crystal	space group	system	method	V/N [Å³ per atom]	experimental value
CuIn$_{5}$	P4/mmm	-	PET-OMat-S (machine-learned potential)	24	-
YScInGa	F-43m	-	MACE-MPA-0 (machine-learned potential)	23	-
LuScHf$_{2}$Ge$_{8}$	Cm	-	optB86b-vdW	19	-
KTlSeS	Ima2	+1.5% uniaxial strain along [010]	PET-MAD-S 1.6 (machine-learned potential)	28	-
CaHfF6	C2/m	-	mBEEF	19	-
chalcopyrite silver indium telluride	-	-	SevenNet-0 (machine-learned potential)	35	volume 33.02 Å³/atom (diffraction)
La$_{2}$SnGe	Pm	-	DFT (PBEsol)	29	-
Tl2MnSnS4	I-42m	-	DFT (r2SCAN)	25	-
LaFeMnSi2	F222	-	PET-OMat-S (machine-learned potential)	17	-
Mg2Cd4ZnSe7	R3m	-	DFT (PBEsol)	27	-
Pt$_{10}$InGa	C2/m	-	DFT (PBEsol)	15	-
ZrTi2Mo	P4/mmm	-	DFT (LDA)	17	-